Computed values

We ran r²SCANh on tetragonal BaMn2Sb2 in I4/mmm (remark: in its own antiferromagnetic order) and found that its magnetic moment is 0.00 μB/atom. When CdCl2-type iron(II) chloride is calculated with vdW-DF-cx (remark: in its own antiferromagnetic order), the magnetic moment is 0.00 μB/atom. Measurements on it find a saturation moment per atom of 1.467 μB (single crystal, in a saturating field, 4.2 K, saturation magnetisation above the metamagnetic transition). When rhombohedral YbFe2O4 in R-3m is calculated with vdW-DF-cx (remark: in its own antiferromagnetic order), the magnetic moment is 0.00 μB/atom. When cubic Pd2HfGa in Fm-3m is calculated with revTPSS, the magnetic moment is 0.00 μB/atom. When Pd in Fm-3m is calculated with r²SCAN+D3, the magnetic moment is 0.41 μB/atom. We ran r²SCAN on hexagonal holmium manganite in P6_3cm (remark: 4f moments left out) and found that its magnetic moment is 0.27 μB/atom. When trigonal RbFeMo2O8 (rubidium iron molybdate) in P-3m1 is calculated with r²SCAN+D4 (remark: in its own antiferromagnetic order), the magnetic moment is 0.00 μB/atom. We ran GGA-PBEsol on alpha-ZrCr2 and found that its magnetic moment is 0.00 μB/atom. We ran GGA-PBE on Heusler Pd2MnSn and found that its magnetic moment is 1.04 μB/atom. Experimentally, Pd2MnSn (Fm-3m) has a saturation moment per atom of 1.05 μB (ground state). When B1 ytterbium arsenide is calculated with r²SCAN+rVV10 (remark: in its own antiferromagnetic order), the magnetic moment is 0.00 μB/atom. When perovskite MgNi3C is calculated with HSE, the magnetic moment is 0.16 μB/atom. When tetragonal Y2Fe14B in P4_2/mnm is calculated with PBE+D3, the magnetic moment is 1.74 μB/atom. Experiment gives it a saturation moment per atom of 1.85 μB (tetragonal, 4.2 K).